tetragonal SnSbO2I (I4mm) by revTPSS -> volume 20.4 Å³ per atom
Ag2CdSiSe4 (I-42m) by r2SCAN -> formation energy -0.44 eV per atom
LiSr2CuSb2 (P-6m2) by TPSSh -> calculated band gap 0.82 eV
tetragonal In4BiSb3 (I4mm), P = 0.5 GPa by r2SCAN (remark: without LO-TO splitting) -> highest zone-center phonon frequency 156 cm⁻¹
cubic Pd2AgSb (Fm-3m) by r2SCAN+rVV10 -> formation energy -0.30 eV per atom
tetragonal ordered AlP0.4As0.6 (I-4m2), P = 3 GPa by r2SCAN -> change in volume -3.368 %
HfSnO4 (P21/m) by r2SCAN -> elastic Debye temperature 412.8 K
tetragonal TiPd7 (I4/mmm) by HSE06 -> formation energy -0.48 eV per atom
orthorhombic Ta2NbAsP2 (Amm2) by PET-MAD-S 1.6 (machine-learned potential) -> shear modulus (Hill average) 110.8 GPa, Young's modulus (Hill average) 273.1 GPa, Poisson's ratio (Hill average) 0.232, longitudinal speed of sound in a polycrystal 5.635 km/s, transverse speed of sound in a polycrystal 3.327 km/s, elastic Debye temperature 432.3 K
tetragonal Ti2AlRh (P4/mmm) by MACE-MPA-0 (machine-learned potential) (remark: doubtful: it relaxed to a cell whose proportions differ from the given one's by over 8%) -> lowest optical phonon at the zone centre (negative if imaginary) 108.0 cm⁻¹
orthorhombic TaPt2 (Immm) by TM -> volume 15.6 Å³ per atom [lab value: TaPt2 (Cmcm): volume 15.90 Å³/atom (diffraction)]
C15 TiCo2 (Fd-3m) by HSE06 -> volume 11.7 Å³ per atom [lab value: volume 12.55 Å³/atom (diffraction)]